DFT results

## Sr2RhAuC (space group P4/mmm)
DFT-PBEsol results
bulk modulus K: 70 GPa

## triclinic Ag7Al3 (space group P-1, no. 2), (001) slab, 14.0 Å thick layer
N12 results
remark: doubtful: it includes the strain energy of another functional's geometry
specific surface energy: 1.28 J/m^2

## tetragonal Cu2STe (space group I-42d, no. 122)
DFT (LDA) results
enthalpy of formation: -0.01 eV/atom

## rhombohedral AuNiPd2 (space group R-3m, no. 166), (11-20) slab, 6.9 Å thick layer
EAM (force field) results
specific surface energy: 1.54 J/m^2

## monoclinic Al3GaN4 (space group Cc, no. 9), O replacing N (site 4 of 4), 1 out of 16
r2SCAN+D3(BJ)-ATM results
energy of substitution: -0.32 eV

## tetragonal Co2NiPt (space group I4/mmm, no. 139)
DFT-r2SCAN results
unit cell dimension a: 3.592 Å
unit-cell parameter c: 7.464 Å
volumetric mass density: 12.82 g/cm³
mean nearest-neighbour distance: 2.540 Å
minimum nearest-neighbour distance: 2.540 Å

## trigonal AlAs4In3 (space group P3m1, no. 156), (11-20) slab, 4.2 Å thick layer
HISS results
theoretical minimum direct band gap: 2.755 eV

## tetragonal Co5V4 (space group I4/mmm, no. 139), (110) slab, 10.7 Å thick layer
DFT-PBEsol results
E_vac − E_F: 4.71 eV

## triclinic AuPSe4 (space group P-1, no. 2)
r2SCAN+D4 results
theoretical max. energy gap near E_F: 1.035 eV
theoretical HOMO-LUMO gap: 1.035 eV

## cubic InNi3 (space group Pm-3m, no. 221)
DFT-HSE06 results
remark: doubtful: the run may have ended in a false, metastable or unconverged electronic or spin state
net spin moment: 0.34 μB per atom

## orthorhombic BiCaLi (space group Pnma, no. 62), (100) slab, 7.7 Å thick layer
DFT-HSE06 results
mean nearest-neighbour distance: 2.862 Å
slab thickness d between the centres of the outermost atoms: 9.490 Å
minimum nearest-neighbour distance: 2.679 Å

## hexagonal BaIr (space group P63/mmc, no. 194)
DFT-HSE06 results
remark: doubtful
mean density of states in a window of roughly ±0.4 eV centred on E_F: 0.407 states/eV per atom

## trigonal Al2AsGaN2 (space group P3m1, no. 156), Cd replacing Al (site 3 of 4), 1 out of 16
optB86b-vdW results
remark: doubtful: it includes the strain energy of another functional's geometry
energy of substitution: 2.04 eV

## monoclinic MgPbSSe (space group C2/m, no. 12)
DFT-PBEsol results
remark: doubtful
electron effective mass m*: 0.28 m_e

## monoclinic Co2Fe3Ni4Pt3 (space group Pm, no. 6), neutral Co vacancy (next to 4 Fe, 2 Ni and 6 Pt), 24-atom supercell, referenced to the pure elements
MACE-MPA-0 (machine-learned potential) results
energy of formation: 1.16 eV

## TaW7 (space group R-3m), neutral B interstitial, 32-atom cell, W-rich
DFT-HSE06 results
remark: doubtful: it includes the strain energy of another functional's geometry
energy of formation: 1.93 eV

## trigonal BaBi2O6 (space group P-31m, no. 162), (11-20) slab, 11.2 Å thick layer
MACE-MPA-0 (machine-learned potential) results
specific surface energy: 0.75 J/m^2

## monoclinic AlCuSTe (space group Cc, no. 9), (010) slab, 4.0 Å thick layer
DFT-PBEsol results
IP: 5.48 eV

## monoclinic AuCuF5 (space group C2/c, no. 15)
DFT-r2SCAN results
maximum local spin moment: 0.771 Bohr magnetons

## tetragonal Ag4Ga3La2Zn (space group P-4m2, no. 115), neutral Zn-on-Ag antisite (site 2 of 3), 30-atom supercell, referenced to the pure elements
BEEF-vdW results
remark: doubtful: it includes the strain energy of another functional's geometry
energy of formation: -0.38 eV

## trigonal BaIrO6Pt (space group P312, no. 149), (11-20) slab, 10.6 Å thick layer
DFT-r2SCAN results
CBM depth below vacuum: 5.45 eV

## trigonal BGa3N2P2 (space group P3m1, no. 156), neutral B vacancy, 32-atom supercell, referenced to the pure elements
PET-MAD-S 1.6 (machine-learned potential) results
energy of formation: 3.52 eV

## monoclinic CoFe6Ni4Pt (space group Cm, no. 8)
DFT-PBEsol results
mean density of states in a window of roughly ±0.4 eV centred on E_F: 0.994 states/eV per atom
spin polarization near the Fermi level: -21.19 %
maximum local spin moment: 2.645 Bohr magnetons

## MgY2Zn3 (space group P-3m1), Ti substituting for Y (site 3 of 3), 1 in 12
SOGGA results
mean density of states in a window of roughly ±0.4 eV centred on E_F: 0.542 states/eV per atom

## monoclinic HgSe3Te2Zn4 (space group C2, no. 5)
DFT-PBEsol results
mean atomic volume: 25.7 A^3/atom

## PtSe (space group P42/m), neutral Se-on-Pt antisite (site 1 of 3), 32-atom cell
DFT-HSE06 results
theoretical max. energy gap near E_F: 0.290 eV
theoretical HOMO-LUMO gap: 0.143 eV

## tetragonal BaO3Zr (space group I4/mcm, no. 140), C replacing O (6-fold site), 1 out of 24
r2SCAN+rVV10 results
total spin moment m_s of the cell: 2 Bohr magnetons
maximum local spin moment: 1.161 Bohr magnetons

## orthorhombic Cs2Te3 (space group Immm, no. 71), Sb replacing Te (4-fold site), 1 out of 21
DFT (LDA) results
remark: doubtful: the cells may differ in a second way, such as a distortion that only some of them made, so their differences needn't come from the stated change
theoretical HOMO-LUMO gap: 0.162 eV

## SrTiO3 (space group P21/m), (010) surface, 3.8 Å film
HSE12s results
theoretical energy band gap: 5.29 eV
measured: bulk SrTiO3 (Pm-3m): band gap = 3.2 eV (powder, photoelectrochemical photocurrent spectrum)

## cubic ClTl (space group Fm-3m, no. 225), (001) slab, 12.7 Å thick layer
GW (G0W0@PBE) results
theoretical minimum direct band gap: 4.944 eV
measured: bulk ClTl (CsCl structure, Pm-3m): smallest direct gap = 3.41 eV (4.2 K, X6+ to X6-)

## rhombohedral Ag2AuCa4In (space group R-3m, no. 166), Cd replacing Au, 1 out of 4
DFT-PBEsol results
mean density of states in a window of roughly ±0.4 eV centred on E_F: 0.606 states/eV per atom

## rhombohedral HgInPSe (space group R3m, no. 160), (11-20) slab, 8.4 Å thick layer
DFT-PBEsol results
CBM depth below vacuum: 4.39 eV